* Al3Cu3Pt2 in P-62m, no. 189: SevenNet-l3i5 (machine-learned potential) mean atomic volume 14.4 Å³/atom
* CaO2 (calcium peroxide) in Pna21, no. 33, -1% biaxial strain in the (001) plane: BLYP mean atomic volume 13.2 Å³/atom
* GaInBSb3 in Imm2, no. 44: r²SCAN mean atomic volume 26.9 Å³/atom
* ZnAuTi in P63/mmc, no. 194: TM mean atomic volume 15.8 Å³/atom
* Sn2SiGe2 in R3m, no. 160: GFN1-xTB (tight binding) mean atomic volume 27.0 Å³/atom
* W2NbS4Te2 in Cm, no. 8, at 4.5 GPa: BEEF-vdW mean atomic volume 19.9 Å³/atom
* SnHfSe4 in P-1, no. 2: vdW-DF2 mean atomic volume 29.3 Å³/atom
* BiAuCa2 in Fm-3m, no. 225: revTPSS mean atomic volume 26.8 Å³/atom
* Al2NiTi in P4/mmm, no. 123: mBEEF mean atomic volume 13.8 Å³/atom
* BeH2 (beryllium hydride) in I-42d, no. 122: LDA mean atomic volume 7.3 Å³/atom; vs experiment: BeH2 (Ibam): volume 8.09 Å³/atom (diffraction)
* AlIn2ScO6 in C2/m, no. 12: HSE mean atomic volume 11.0 Å³/atom
* NaKCsP in P-3m1, no. 164: HSE mean atomic volume 36.9 Å³/atom
* Ga2BaTe4 in P4/nbm, no. 125: PET-OMAD-S (machine-learned potential) mean atomic volume 33.5 Å³/atom
* InKCl3 in R3, no. 146: MS0 mean atomic volume 32.0 Å³/atom
* ZnAt2 in P-3m1, no. 164: r2SCAN+D3(BJ) mean atomic volume 34.9 Å³/atom
* RhCdIn in Imma: r²SCAN mean atomic volume 20.9 Å³/atom
* TcCsF6 in Fm-3m, no. 225: MS1 mean atomic volume 29.2 Å³/atom
* Ba2SSe in R-3m: optB88-vdW mean atomic volume 34.6 Å³/atom
* InTlNa2I4 in P2/m, no. 10: MACE-MPA-0 (machine-learned potential) mean atomic volume 39.7 Å³/atom
* GeS2 (germanium disulfide) in P63/mmc, no. 194: r2SCAN+D3(BJ) mean atomic volume 18.6 Å³/atom; vs experiment: GeS2 (I-42d): volume 22.88 Å³/atom (diffraction)
* W2InGaO8 in Imm2, at 4.5 GPa: GGA-PBEsol mean atomic volume 11.1 Å³/atom
* Al2NiMo in Fm-3m, no. 225, +2% biaxial strain in the (001) plane: r²SCAN mean atomic volume 13.7 Å³/atom
* ZnSiP2 (zinc silicon phosphide) in P-4m2, no. 115: r²SCAN mean atomic volume 18.9 Å³/atom
* Ag2Sr2PAs in P-6m2, no. 187, at 3 GPa: r2SCAN+D4 mean atomic volume 22.7 Å³/atom
* PdZnP in F-43m, no. 216: MACE-MPA-0 (machine-learned potential) mean atomic volume 16.3 Å³/atom
* Ca2PtAu3 in R-3m: GGA-PBEsol mean atomic volume 19.9 Å³/atom
* Se (selenium) in Cmcm, no. 63: optB88-vdW mean atomic volume 30.5 Å³/atom; vs experiment: Se (P21/c): volume 30.13 Å³/atom (diffraction)
* CoPt8 in I4/mmm, at 5 GPa: GGA-PBEsol mean atomic volume 14.4 Å³/atom
* In4P3Sb in I-42m, no. 121: PET-OMat-S (machine-learned potential) mean atomic volume 28.7 Å³/atom
* Na2SiN2 in C2/m: LDA mean atomic volume 14.5 Å³/atom
* Sr2LaSi6 in P6/mmm: r²SCAN mean atomic volume 22.3 Å³/atom
* KAuC2 in P4/mmm: HSE mean atomic volume 24.4 Å³/atom